{"compound": "Ru3Pt", "space_group": "Imm2", "method": "SevenNet-l3i5 (machine-learned potential)", "volume [Å³ per atom]": 14.4}
{"compound": "carbon tetrafluoride", "space_group": "Cmc21, No. 36", "system": "at a pressure of 3 GPa", "method": "PET-MAD-S 1.6+D3(BJ) (machine-learned potential)", "volume [Å³ per atom]": 10.4, "experiment": "CF4 (C2/c) at ambient pressure: volume 13.32 Å³/atom (diffraction)"}
{"compound": "Cu3GeTe4", "space_group": "I-42m", "method": "HSE06 hybrid DFT", "volume [Å³ per atom]": 26.4}
{"compound": "ScAl3S4F4", "space_group": "P3m1, No. 156", "method": "HSE06+D3", "volume [Å³ per atom]": 20.5}
{"compound": "Ga6PAs5", "space_group": "C2, No. 5", "system": "+2% axial strain in the [100] direction", "method": "SevenNet-0 (machine-learned potential)", "volume [Å³ per atom]": 23.4}
{"compound": "TaW3S5Te3", "space_group": "P3m1, No. 156", "system": "-0.75% (0001) biaxial strain", "method": "rev-vdW-DF2", "volume [Å³ per atom]": 20.6}
{"compound": "Ti3MoCo2Si2Ge", "space_group": "Pm, No. 6", "method": "r2SCAN meta-GGA", "volume [Å³ per atom]": 13.7}
{"compound": "MnP-type ZrTe", "space_group": "Pnma", "system": "at 2 GPa", "method": "MS-PBEl", "volume [Å³ per atom]": 23.8, "experiment": "ZrTe (Pnma) at ambient pressure: volume 24.20 Å³/atom (293 K, diffraction)"}
{"compound": "ordered TiSe1.5Te0.5", "space_group": "P-6m2, No. 187", "method": "r2SCAN+rVV10", "volume [Å³ per atom]": 23.7}
{"compound": "CaCu2O3 (calcium copper oxide)", "space_group": "Pmmn, No. 59", "system": "+1.5% axial strain in the [100] direction", "method": "r2SCAN meta-GGA", "volume [Å³ per atom]": 12.2}
{"compound": "TiGeO4", "space_group": "Cm, No. 8", "method": "DFT (PBEsol)", "volume [Å³ per atom]": 11.5}
{"compound": "UNi2Al3", "space_group": "P6/mmm", "method": "DFT (PBEsol)", "remark": "not the ground state", "volume [Å³ per atom]": 15.1}